DFT results

With DFT-r2SCAN, we obtain for CdSr2C3N6 [#12] a calculated energy band gap of 3.26 eV.
With HSE06+D3(BJ), we obtain for Sr4AgAs [P2/m] (on the lattice of Ba4AgAs) a calculated energy band gap of 0.00 eV.
With DFT (LDA), we obtain for AgRbAsCl6 [#5] a calculated energy band gap of 0.00 eV.
Calculations on ordered K0.5Na0.5TlI2 [#10] (uniaxial strain ∥ [100]: -3%) with GW (G0W0@r2SCAN) yield a calculated energy band gap of 4.50 eV.
With r2SCAN+rVV10, we obtain for Cd2PbO4 [C2/m] a calculated energy band gap of 0.51 eV. Experimentally, Cd2PbO4 (amorphous) has an optical gap of 1.8 eV.
With DFT (LDA), we obtain for AsAt3 [#148] (P = 1.5 GPa) a calculated energy band gap of 1.39 eV.
With DFT-HSE06, we obtain for ZnCu2SiS2Te2 [#5] (biaxially strained by -1.5% in the (001) plane) a calculated energy band gap of 1.79 eV.
With BEEF-vdW, we obtain for RuAsP [#31] (+3% (001) biaxial strain, out-of-plane dimension fixed) a calculated energy band gap of 0.41 eV. Experiment gives unstrained RuAsP (phase not stated) an optical gap of 0.8 eV (298 K, approximate, sintered powder, diffuse reflectance).
With MS0, we obtain for YGaO3 [R-3c] (on the lattice of LaGaO3) a calculated energy band gap of 3.76 eV.
With SG4, we obtain for SnAl2ZnO6 [#164] a calculated energy band gap of 0.00 eV.
With HSE03, we obtain for Cd2AgSc [#225] a calculated energy band gap of 0.00 eV.
Calculations on wurtzite AlP [P63mc] (at 0.5 GPa) with AK13 yield a calculated energy band gap of 3.15 eV. Experimentally, AlP (F-43m) at ambient pressure has a band gap of 2.52 eV (0 K, indirect).
Calculations on Mg4GeSe3S2 [#8] with DFT-PBEsol yield a calculated energy band gap of 1.08 eV.
With DFT-HSE06, we obtain for Ni3In2Sb [P6/mmm] a calculated energy band gap of 0.00 eV.
With DFT-HSE06, we obtain for KSbF6 [#148] a calculated energy band gap of 7.67 eV.
Calculations on MnSnS4 [P2/m] (+1.5% shear strain between [010] and [001]) with DFT-HSE06 (remark: doubtful) yield a calculated energy band gap of 0.43 eV.
Calculations on Ga4CN2O [#121] with HSE12s yield a calculated energy band gap of 2.92 eV.
Calculations on Pb3ZrSr4O12 [#2] (biaxially strained by -1.6% in the (010) plane) with DFT-HSE06 yield a calculated energy band gap of 2.42 eV.
With rev-vdW-DF2, we obtain for 4H-SnS2 [#186] (P = 3 GPa) a calculated energy band gap of 0.66 eV. In experiments on SnS2 (4-layer polytype, P63mc) at ambient pressure, the band gap is 2.22 eV (optical absorption).
Calculations on Ag2PtPd5 [#10] with OFR2 yield a calculated energy band gap of 0.00 eV.
Calculations on LiNaAl2S4 [I-4] with DSH yield a calculated energy band gap of 5.90 eV.
With HSE12s, we obtain for Fr3ScF6 [I4/m] a calculated energy band gap of 8.11 eV.
With rVV10, we obtain for CuGeAsS [#160] a calculated energy band gap of 0.00 eV.
Calculations on ordered Ge0.75Sn0.25C [#187] with PBE0 yield a calculated energy band gap of 2.09 eV.
Calculations on InAl3P2As2 [Amm2] (+3.6% uniaxial strain along [100], other dimensions held) with DFT-HSE06 yield a calculated energy band gap of 1.94 eV.
With QSGW, we obtain for Mg2SSe [P-4m2] a calculated energy band gap of 5.14 eV.
With TASK, we obtain for InGa4BAs6 [P3m1] (on the lattice of InGa4BP6) a calculated energy band gap of 0.00 eV.
Calculations on Ga2NiFe5 [#139] with PBEsol+SOC yield a calculated energy band gap of 0.00 eV.
With DFT-r2SCAN, we obtain for ordered Hg0.4Zn0.6S [#160] a calculated energy band gap of 0.95 eV.
Calculations on YBiO2I2 [P4mm] with evGW@r2SCAN yield a calculated energy band gap of 3.49 eV.
With DFT-HSE06, we obtain for AlBN2 [Pmn21] (-1.5% biaxial strain in the (001) plane, other dimensions held) a calculated energy band gap of 5.79 eV.
Calculations on PtNiMnSc [#216] (in the unit cell of ScMnRhPt) with HISS yield a calculated energy band gap of 0.00 eV.